DFT results

When RuZrSi2 [R-3m, rhombohedral] is calculated with LDA, the density of states N(E) averaged over approximately E_F ± 0.2 eV is 0.421 states/eV per atom and the average Fermi velocity is 4.364 10⁵ m/s. We ran PBEsol on La2Br4ICl [Amm2, orthorhombic] (shear strain of +1.2% between the [010] and [100] directions) and found that its elastic strain energy is 0.283 meV/atom and its shearing stress (τ) is 0.235 GPa. When In3Sb2 [P-3m1] is calculated with PBEsol, the basal-plane resistivity due to electron-phonon scattering at 300 K is 39.74 μΩ cm, the phonon resistivity ρ_ph parallel to c at T = 300 K is 74.00 μΩ cm, the electron-phonon coupling strength λ is 0.819 and the electronic MFP λ_e (T = 300 K) is 4.472 nm. We ran LDA on ScHfNi2 [Cmmm] and found that its density of states N(E) averaged over approximately E_F ± 0.4 eV is 0.854 states/eV per atom. In experiments on unstrained Co3Ti (Pm-3m), the volume is 11.80 Å³/atom (diffraction). When L12 Co3Ti [Pm-3m, cubic] (biaxial ε_∥ = -3.6%, (111) plane) is calculated with LDA, the volume per atom is 10.1 Å³/atom. We ran PET-OMat-S (machine-learned potential) on MnCu2SiS3Te [Cm, monoclinic] (remark: not the ground state) and found that its Voigt–Reuss–Hill shear modulus is 27.47 GPa, its E_VRH is 72.46 GPa, its ν_VRH is 0.319, its polycrystalline longitudinal elastic wave velocity v_l is 4.843 km/s, its S-wave velocity of the polycrystalline material is 2.497 km/s and its Debye temperature from elastic constants is 304.4 K. When N2S3O [Cc, monoclinic] (P = 2 GPa) is calculated with MACE-MPA-0+D3(BJ) (machine-learned potential) (remark: doubtful: it relaxed to a cell whose proportions differ from the given one's by over 8%; without LO-TO splitting), the top zone-centre optical mode is 995 1/cm. When CoMnTiHf [P4mm, tetragonal] is calculated with HSE06, the density of states N(E) averaged over approximately E_F ± 0.2 eV is 0.261 states/eV per atom and the average Fermi velocity is 3.599 10⁵ m/s.